Na₃V₂Te₂O₁₂ (space group No. 1) was studied in r2SCAN, where its density equals 3.90 g/cm³, its energy above competing phases equals 48 meV/atom and its cohesive energy equals 4.55 eV/atom.
Within r2SCAN, La₂Rh₁₇ (space group No. 166) is found to have a calculated band gap of 0.00 eV.
Cs₃GdCu₂S₄ (space group No. 166) was studied in r2SCAN, where its density equals 4.97 g/cm³, its energy above competing phases equals 56 meV/atom and its cohesive energy equals 3.88 eV/atom.
Within r²SCAN+rVV10, Ag₂PtBr₅ (space group No. 2) is found to have a calculated band gap of 0.59 eV.
Within r2SCAN, Ta₄CN₃ (space group No. 160) is found to have a volume of 10.8 Å³/atom.
Within r²SCAN+U, perovskite calcium manganite (space group No. 62) is found to have a density of 4.61 g/cm³.
LiFe₂MoO₆ (space group No. 146) was studied in r2SCAN, where its volume equals 10.2 Å³/atom.
Within r²SCAN+U, Cu2Ni3O8 (space group R-3m) (element: Li) is found to have a mean voltage of filling it with Li of 4.57 V and a capacity on filling it with Li of 61 mAh/g.
Within PBE, Zr₄Nb₅Ga (space group No. 99) is found to have a magnetic moment of 0.00 μB/atom.
Within r2SCAN, Y₄ScNi₂Bi (space group No. 140) is found to have a magnetic moment of 0.00 μB/atom.
NiZn₅Ga (space group No. 12) was studied in r2SCAN, where its formation energy equals -0.05 eV/atom.
lithium beryllium phosphate (space group No. 33) was studied in G0W0 from r²SCAN, where its calculated excess of the least direct gap over the band gap by G0W0, before the exciton equals 0.08 eV.
sodium hexafluorophosphate (space group No. 216) was studied in PBE0, where its volume equals 13.7 Å³/atom. Experiment gives NaPF6 (Fm-3m) a volume of 13.79 Å³/atom (diffraction).
RbLa₂CuS₆ (space group No. 15) was studied in r²SCAN+rVV10, where its magnetic moment equals 0.00 μB/atom.
YScCl3 (space group C2/m) was studied in r²SCAN+rVV10, where its density equals 3.39 g/cm³, its energy above competing phases equals 27 meV/atom and its cohesive energy equals 4.63 eV/atom.
Cs₃Fe₂Te₄F (space group No. 44) was studied in r²SCAN linear response, Monte Carlo, where its Néel temperature by linear response equals 496 K.
MgVO₂ (space group No. 141) was studied in r²SCAN+U, where its volume equals 9.7 Å³/atom.
Mn₂Ni₃Sb₂ (space group No. 122) was studied in r2SCAN, where its largest atomic moment equals 3.87 μB, its magnetisation equals 0.91 T, its size of the spin polarisation at Fermi level equals 2 % and its lead of parallel spins over the best other order equals 54 meV per magnetic atom.
Within r2SCAN, NbVW₂ (space group No. 71) is found to have a bulk modulus of 248 GPa.
Co3Sb4O6F6 (space group I-43m) was studied in PBE, where its largest atomic moment equals 2.46 μB, its magnetisation equals 0.00 T and its lead of parallel spins over the best other order equals -68 meV per magnetic atom.
Within r²SCAN+rVV10, PtBiSb (space group No. 198) is found to have a density of 12.11 g/cm³, an energy above competing phases of 10 meV/atom, a cohesive energy of 4.21 eV/atom and a states at Fermi level of 0.172 per eV per atom.
Within r²SCAN+rVV10, KMnSb₂ (space group No. 139) is found to have a formation energy of -0.35 eV/atom.
Within r2SCAN, KNb₂F₆ (space group No. 9) is found to have a formation energy of -2.92 eV/atom.
Within r2SCAN, PbTiTeO6 (space group P312) is found to have a magnetic moment of 0.00 μB/atom.